First-principles data

SbBPAs in R3m, No. 160, constrained to the TlBPAs lattice | DFT (PBEsol) | N(E_F) 0.441 states/eV per atom | mean magnitude of the group velocity on the Fermi surface 5.555 10⁵ m/s
WMo2N3 in C2/m, No. 12 | PET-MAD-S 1.6 (machine-learned potential) | bulk modulus B 311 GPa
Ti3SiSe8 in C2/m, No. 12 | SevenNet-0 (machine-learned potential) | ΔE_f -0.80 eV atom⁻¹
cubic SrTiO3 in Pm-3m, No. 221, +1% [001] uniaxial strain | vdW-DF | strain energy per atom 0.674 meV per atom | σ_uniaxial (tensile > 0) 2.226 GPa
CuAu-I ordered InGaAs2 in P-4m2, -0.75% biaxial strain in the (001) plane | vdW-DF-C09 | lowest optical phonon frequency at Γ (imaginary shown as negative) 58.66 cm⁻¹
CoAuZn3 in P3m1 | MACE-MPA-0 (machine-learned potential) | elastic stiffness c44 30.08 GPa
LiSbO2 in R-3m, No. 166 | DFT (LDA) | lowest optical phonon frequency at Γ (imaginary shown as negative) -191.8 cm⁻¹
antifluorite Na2Se, -1% [001] uniaxial strain | DFT (PBE) | theoretical band-gap energy 2.02 eV
rock-salt GaTe in Fm-3m, at 4 GPa | DFT (PBEsol) | cell volume per atom 23.0 Å³ per atom; vs measured: GaTe (C2/m) at ambient pressure: volume = 29.94 Å³/atom (diffraction)
ordered MoS0.25Se1.75 in P3m1, No. 156, biaxial ε_∥ = -2%, (0001) plane | PET-MAD-S 1.6+D3(BJ) (machine-learned potential) | strain energy per atom 10.17 meV per atom | mean in-plane stress σ_∥ (positive = tensile) -4.214 GPa
ordered In0.5Al0.5BN2 in P3m1, No. 156 | MACE-MPA-0 (machine-learned potential) | elastic stiffness c44 41.67 GPa
Nb2MoRu9 in P4/mmm, No. 123, under 6 GPa pressure | DFT (PBEsol) | theoretical band-gap energy 0.00 eV
Nb4As2O in P-6m2, No. 187 | WC | ΔE_f -0.75 eV atom⁻¹
orthorhombic LaTiO3 in Pnma, No. 62, biaxial ε_∥ = +1.5%, (001) plane | PET-OMat-S (machine-learned potential) | cell volume per atom 12.8 Å³ per atom; vs measured: unstrained LaTiO3 (Pnma): volume = 12.52 Å³/atom (diffraction)
Cd2Si2P3I3 in Cm, No. 8 | rev-vdW-DF2 | ΔE_f -0.16 eV atom⁻¹
ordered PbZr0.5Ti0.5O3 in P4/mmm, No. 123, under 12 GPa pressure | DFT (PBE) | cell volume per atom 12.8 Å³ per atom
ordered Ba0.5Sr0.5ZrO3 in Pmm2, No. 25, biaxial ε_∥ = +1.5%, (001) plane | MACE-MPA-0 (machine-learned potential) | strain energy per atom 6.346 meV per atom | mean in-plane stress σ_∥ (positive = tensile) 4.365 GPa
GaSbSe2Te, 2D sheet | DFT (PBEsol) (remark: doubtful) | E_vac − E_VBM 5.26 eV
AlTaO4 in P2/c, No. 13 | DFT (PBE) (remark: doubtful: it includes the strain energy of another functional's geometry) | ΔE_f -2.87 eV atom⁻¹
RuCoIr2Si8 in P2/m, No. 10 | PET-OMat-S (machine-learned potential) | ΔE_f -0.42 eV atom⁻¹
MoSiC2 in P63mc, +2% uniaxial strain along [0001] | DFT (PBEsol) | lattice parameter a 3.073 angstrom | length of lattice vector c 11.35 angstrom | theoretical density 5.297 g cm⁻³ | mean nearest-neighbour distance 1.937 angstrom | d_min(C–first shell) 1.872 angstrom | longest C–neighbour distance in the first coordination sphere 2.118 angstrom
La3YV4O16 in C222, No. 21 | DFT (r2SCAN) | total magnetic moment per atom 0.00 Bohr magnetons per atom
LaY3O6 in Pm, No. 6 | DFT (PBE) | cell volume per atom 14.5 Å³ per atom
HfSnO4 in Cmmm, -0.8% biaxial strain in the (010) plane | DFT (PBEsol) | static dielectric constant ε_0 16.5
AgNiHf2F11 in C2/m | PBE+U | ΔE_f -3.43 eV atom⁻¹
SrCd2As2 in P-3m1, No. 164, +3% [1-100] uniaxial strain | DFT (PBEsol) (remark: without LO-TO splitting) | highest-frequency Γ mode without LO–TO splitting 166 cm⁻¹
SnVGe2 in P-4m2, No. 115, constrained to the SnSiGe2 lattice | DFT (PBEsol) | mean nearest-neighbour distance 2.465 angstrom | avg. NN distance at the V site (4 neighbors) 2.404 angstrom
trigonal Se in P3221, No. 154, biaxial ε_∥ = -0.8%, (10-10) plane | r²SCAN+D4 | strain energy per atom 0.515 meV per atom | mean in-plane stress σ_∥ (positive = tensile) -0.363 GPa
AlB3N2As2 in Pmm2 | rev-vdW-DF2 (remark: doubtful) | hole effective mass (harmonic mean over directions) 0.289 m_0
SnGeSi2O8 in P2/m, +1.5% biaxial strain in the (001) plane | rigid-ion Morse (force field) | strain energy per atom 5.935 meV per atom | mean in-plane stress σ_∥ (positive = tensile) 6.636 GPa
CdZn2O3 in R3, No. 146, under 5 GPa pressure | CHGNet 0.3.0 (machine-learned potential) | cell volume per atom 13.3 Å³ per atom
CdHgSe2 in Pmn21 | Stillinger-Weber (force field) | bulk modulus B 53 GPa